Calculated properties

Ba2FeRhO6 in R-3m by r2SCAN+U => E_form -2.09 eV per atom
tetradymite-type Hf2PTe2 in R-3m by r2SCAN+rVV10 => ρ 8.64 g/cm3, ΔE vs. competing phases -7 meV atom⁻¹, E_coh 5.56 eV per atom, DOS at the Fermi level 0.29 per eV per atom
TlSe-type thallium indium sulfide by r²SCAN => ρ 6.09 g/cm3, ΔE vs. competing phases 18 meV atom⁻¹, E_coh 3.28 eV per atom
Ni15O16 in Cmmm by r2SCAN+U => largest site-resolved magnetic moment 1.69 μB, net magnetization 0.16 T, absolute spin polarisation at the Fermi level 100 %, energy change from FM to the most stable non-FM ordering -68 meV per magnetic atom
caesium silver bismuth bromide (Cs2AgBiBr6) in P4/mmm by HSEsol => E_form -1.21 eV per atom
lithium phosphorodifluoridate (LiPO2F2) in Cc by PBE0 => cell volume per atom 13.4 Å3/atom
Ca4CoO5 in P2_1/m by r²SCAN => calculated bandgap 1.21 eV
Ba2AgO2Cl in R-3m by r2SCAN+rVV10 => E_form -2.28 eV per atom
KTaSe3 in P2_1 by r²SCAN => E_form -1.11 eV per atom
SrCo3O6 in C222_1 by r2SCAN+U => largest site-resolved magnetic moment 1.04 μB, net magnetization 0.00 T, energy change from FM to the most stable non-FM ordering -4 meV per magnetic atom
SrSnF6 in R-3 by r²SCAN => ρ 3.34 g/cm3, E_coh 4.61 eV per atom
D03 Fe3Ga in Fm-3m by PBE => E_form -0.09 eV per atom
Pb2CdF6 in Immm by PBE0 => calculated direct band gap 6.22 eV, ρ 7.37 g/cm3, ΔE vs. competing phases 13 meV atom⁻¹
MnIrSi in Pnma by PBE => E_form -0.52 eV per atom
molybdenum mononitride (MoN) in Pnma by r²SCAN => modulus of rigidity (G) 222 GPa, Young's modulus 550 GPa; vs measured: MoN (P63mc): shear modulus = 190 GPa (ultrasonic sound velocities)
NbVO4 in I4_1md by r2SCAN+rVV10 => ρ 5.26 g/cm3, ΔE vs. competing phases -29 meV atom⁻¹, E_coh 6.72 eV per atom
Fe5CoPd2 in R-3m by r²SCAN => total magnetic moment per atom 2.23 Bohr magnetons per atom
Ga3PSe3 in Pc by r²SCAN => ρ 4.81 g/cm3, ΔE vs. competing phases 5 meV atom⁻¹, E_coh 3.43 eV per atom
Np2ScIr3 in P6_3/mmc by r²SCAN => cell volume per atom 19.1 Å3/atom
Zr3Pd2CuAl3 in P-62m by r²SCAN => cell volume per atom 17.3 Å3/atom
BeIn2Te4 in I-4 by rev-vdW-DF2 => ρ 5.59 g/cm3, ΔE vs. competing phases -8 meV atom⁻¹
RbCuZrS3 in Cmcm by r2SCAN+rVV10 => E_form -1.51 eV per atom
dicesium sulfide (Cs2S) in P4_2/mnm by PBE => cell volume per atom 55.9 Å3/atom; vs measured: Cs2S (Pnma): volume = 39.93 Å³/atom (diffraction)
RbAgScF6 in Imma by r2SCAN+rVV10 => E_form -3.00 eV per atom
Nb3Au2(110) in I4/mmm by r²SCAN => E_vac − E_F 4.66 eV
LaIrGe2Si in Imm2 by r²SCAN => E_form -0.81 eV per atom
LiLa2AuO6 in P2_1/c by r²SCAN => cell volume per atom 12.5 Å3/atom
monoclinic copper germanium sulphide by HSEsol => cell volume per atom 18.0 Å3/atom
Cs2RaSrI6 in P21/c by r2SCAN+rVV10 => calculated bandgap 4.53 eV
Ta4BeB7 in Cmm2 by r²SCAN => cell volume per atom 9.3 Å3/atom
SiB2O5 in C2 by r²SCAN => cell volume per atom 14.2 Å3/atom
CaLaTl in Pnma, no spin by r²SCAN => ρ 6.38 g/cm3, E_coh 3.15 eV per atom, DOS at the Fermi level 0.25 per eV per atom